DFT results

Q: What does HSE06 give for orthorhombic Al₅Zn (space group Cmmm, no. 65)?
A: The computed band gap is 0.00 eV.

Task: estimate the LDA result for rhombohedral Zr₅S₈ (space group R3̄m, no. 166).
Answer: computed band gap 0.00 eV

Q: What does SevenNet-l3i5 (machine-learned potential) give for orthorhombic InCu₃SrTe₄ (space group Ama2, no. 40)?
A: The lowest optical phonon at the zone centre (negative if imaginary) is 25.35 cm⁻¹.

Task: estimate the r²SCAN+rVV10 result for monoclinic PtW₃S₆Se₂ (space group C2/m, no. 12).
Answer: volume 19.5 Å³ per atom

Q: What does PET-OMat-S (machine-learned potential) give for tetragonal Ga₃RuLa (space group I4mm, no. 107) (remark: without LO-TO splitting)?
A: The highest zone-center phonon frequency is 245 cm⁻¹.

Q: What does r2SCAN give for hexagonal SnAl₂N (space group P6₃/mmc, no. 194) (in the Sc₂SnN lattice)?
A: The mean distance to the nearest neighbour is 2.446 Å and the mean distance from the Al site to its 3 nearest neighbours is 2.232 Å.

Q: What does PET-OMat-S (machine-learned potential) give for rhombohedral CdHgSTe (space group R3m, no. 160)?
A: The volume is 31.6 Å³ per atom.

Q: What does PBEsol give for IrCu5 (space group R32) (-0.75% biaxial strain in the (10-10) plane)?
A: The volume is 11.8 Å³ per atom.

Task: estimate the SevenNet-0 (machine-learned potential) result for rhombohedral SnCdSe (space group R3m, no. 160) (remark: doubtful: it relaxed to a cell whose proportions differ from the given one's by over 8%).
Answer: elastic constant C44 1.23 GPa and Poisson's ratio (Hill average) 0.390

Q: What does EAM (force field) give for TiAg2Al (space group P4/mmm) (remark: doubtful: it relaxed to a cell whose proportions differ from the given one's by over 8%)?
A: The bulk modulus is 102 GPa.

Task: estimate the PBEsol result for monoclinic Ta₃V₂Si₄ (space group P2₁/c, no. 14).
Answer: density of states within about 0.4 eV of the Fermi level 0.645 states/eV per atom

When unstrained Cu2Sc2Ba3O5S2 (I4/mmm) is measured, the band gap is 3.27 eV (powder, diffuse reflectance).
Q: What does HSE06 give for tetragonal Cu₂Sc₂Ba₃O₅S₂ (space group I4/mmm, no. 139) (ε_biax = +1% in the (110) plane)?
A: The computed smallest direct gap is 2.988 eV.